Calculated properties

Hf3Ge2 (space group P4/mbm) by G0W0@r2SCAN => hot-electron lifetime at 2 eV (G0W0) 8.0 fs, G0W0 electron inelastic mean free path at 2 eV 3.5 nm, G0W0 electron inelastic mean free path at 5 eV 0.6 nm, G0W0 quasiparticle lifetime of holes 2 eV below the Fermi level 5.1 fs, inelastic scattering length of holes at 2 eV in the G0W0 approximation 1.5 nm
Li2Mn3B3O9 (space group P-1) by r2SCAN+U => magnetic moment per atom 0.00 μB per atom
ZnCu2GeTe3S (space group Cm) by r2SCAN+rVV10 => mean atomic volume 24.4 Å³ per atom
gamma-Sb2O3 by HSE06+D3 => calculated direct band gap 3.45 eV, calculated E_g (with SOC) 3.16 eV, volumetric mass density 6.24 g/cm3, E_hull (compound itself excluded from the hull) 28 meV per atom; vs experiment: Sb2O3 (Pccn): optical gap = 3.32 eV (taking the transition as direct, at an unstated temperature, by diffuse reflectance, on a powder); Sb2O3 (phase not stated): band gap = 4.2 eV; Sb2O3 (valentinite, Pccn): density = 5.76 g/cm³ (printed as specific gravity)
Hf3KTe6 (space group P-3m1) by DFT-r2SCAN => charge-current spin polarization P_j (majority spin positive) 0.00 %, minimum plasma energy ħω_p over all directions 0.26 eV, intraband plasma frequency maximised over crystal directions 2.90 eV, bulk resistivity times mean free path, ρ_0λ 42.6 10⁻¹⁶ Ω m², (ρλ)_min (best transport axis) 28.5 10⁻¹⁶ Ω m², rms electron velocity at the Fermi level 4.68 10⁵ m/s
Bi12SiO20 (space group I23) by r2SCAN+rVV10 => shear modulus of elasticity 36 GPa, elastic modulus 92 GPa; vs experiment: shear modulus = 33 GPa, Young's modulus = 84 GPa
MnTa2B2 (space group P4/mbm) by r2SCAN+rVV10, with independent particles => 248 nm k value of the film 2.45, optical constant n of the film at a wavelength of 248 nm 2.46
1T-HfS2 (space group P-3m1) by AMSET without the carriers' screening of phonons (r2SCAN's bands fitted to HSE06's, with spin-orbit coupling) => AMSET-calculated hole mobility μ_h at 600 K 9 cm²/(V s), (S²σ)_max for hole doping (AMSET, T = 600 K) 6.0 μW/(cm K²), Seebeck coefficient calculated with AMSET at 600 K and a hole concentration of 10¹⁹ cm⁻³ 389 μV/K, peak p-type ZT at 600 K with an assumed lattice thermal conductivity 0.27, μ_h (AMSET, 600 K, second-best axis) 3 cm²/(V s), polar optical phonon scattering rate of holes in the pure crystal at 600 K 266.2 per ps
Ca3Se2S (space group Cc), temperature: 300 by Boltzmann equation in the hybrid HSE06 => HSE06-BTE ⟨κ_l⟩ at 300 K 3.90 W/(m K), lowest principal lattice thermal conductivity (LTC) at 300 K from an HSE06 phonon BTE calculation 3.58 W/(m K), ratio of largest to smallest principal lattice thermal conductivity at 300 K from the phonon Boltzmann equation at the HSE06 level 1.15, average phonon linewidth as a percentage of frequency at 300 K from a BTE calculation at the HSE06 level 1.41 %
CuPt-ordered AlGaAs2 by DFT-HSE06 => calculated direct band gap 1.72 eV, calculated E_g (with SOC) 1.61 eV
InCo (space group P4/nmm) by DFT-PBEsol => calculated band gap 0.00 eV
Mg3NiRh2 (space group Cmmm), (010) surface, no spin by DFT-PBEsol => surface energy per unit area 1.65 J m⁻²